Calculated properties

When NiSb$_{4}$Te$_{7}$ (No. 164) (at 8 GPa) is calculated with r²SCAN, the calculated bandgap energy is 0.00 eV. When TlCaSbCl$_{6}$ (No. 149) is calculated with PET-OMat-S (machine-learned potential) (remark: without LO-TO splitting), the highest Γ-point phonon frequency is 235 cm⁻¹. When HfZrSn$_{2}$S$_{4}$Se$_{4}$ (No. 12) (at the lattice parameters of HfZrTi$_{2}$S$_{4}$Se$_{4}$) is calculated with rev-vdW-DF2, the avg. NN distance r$_{NN}$ is 2.600 Å and the mean bond length between the Sn site and its 6 nearest neighbours is 2.560 Å. When Co$_{2}$Ag$_{2}$Ir$_{3}$ (No. 8) (under biaxial strain of -1.6% in the (001) plane) is calculated with PBEsol, the atomic volume is 13.6 A^3/atom. When Sr2Rh4NiP3 (P-4m2) (+2% biaxial strain in the (100) plane) is calculated with r²SCAN, the net magnetic moment μ is 0.09 μB per atom. When InBAs2 (R3m) is calculated with RPA@r2SCAN, the formation energy per atom is 0.15 eV per atom. We ran BEEF-vdW on InGaS$_{3}$ (No. 160) and found that its formation energy per atom is -0.55 eV per atom. We ran MACE-MPA-0 (machine-learned potential) on Ba2CdAs2 (Ibam) and found that its atomic volume is 33.2 A^3/atom. In experiments on Ba2CdAs2 (Cmc21), the volume is 32.18 Å³/atom (150 K, diffraction). When Al$_{2}$B$_{2}$P$_{3}$As (No. 156) is calculated with r²SCAN, the formation energy per atom is -0.24 eV per atom. We ran r²SCAN on cubic double perovskite barium iron molybdenum oxide (under biaxial strain of -2.4% in the (110) plane) and found that its net magnetic moment μ is 0.40 μB per atom. As measured, unstrained Ba2FeMoO6 (Fm-3m) has a saturation moment per atom of 0.372 μB (polycrystal, 10 K, SQUID magnetometry). When BaSrCd$_{4}$O$_{6}$ (No. 12) (at the lattice parameters of BaSrCa$_{4}$O$_{6}$) is calculated with HSE06, the calculated minimum direct band gap is 2.166 eV. When Ta$_{3}$NbO$_{10}$ (No. 8) (under biaxial strain of +0.8% in the (001) plane) is calculated with HSE06, the longest center-to-vertex distance in the O coordination polyhedron is 2.184 Å and the relative change in the (001) interplanar spacing is -0.484 %.